* MoLuO3 (P-1): r2SCAN+rVV10 volume 12 Å3/atom
* RuAuF7 (P21/c): r2SCAN+rVV10 volume 14 Å3/atom
* Nb2Se3 (P6322): DFT-r2SCAN volume 21 Å3/atom; vs experimental value: Nb2Se3 (P21/m): volume = 20.02 Å³/atom (diffraction)
* TiSi3 (P21/c): DFT-r2SCAN volume 16 Å3/atom
* Al2Ba2Te5 (Aea2): DFT-r2SCAN volume 38 Å3/atom
* Cr5Ge (R-3m): DFT-r2SCAN volume 15 Å3/atom
* FeNbHf2 (P-3m1), spin polarisation off: DFT-r2SCAN volume 18 Å3/atom
* Ta3TiBa4O12 (Im-3m): DFT-r2SCAN volume 14 Å3/atom
* YNiRuIrPdZn (P3m1): DFT-r2SCAN volume 16 Å3/atom
* CuAs2O6 (C2/m): r2SCAN+U volume 10 Å3/atom
* ZrNiN2 (Pnma): DFT-r2SCAN volume 12 Å3/atom
* ScMnN2 (I41/amd): DFT-r2SCAN volume 10 Å3/atom
* Zr5B4 (Immm): DFT-r2SCAN volume 15 Å3/atom
* YBaGe2 (P21/c): DFT-r2SCAN volume 28 Å3/atom
* TiSO4 (Fmm2): r2SCAN+U+rVV10 volume 19 Å3/atom
* Mo3SnSiN5 (P-1): r2SCAN+rVV10 volume 12 Å3/atom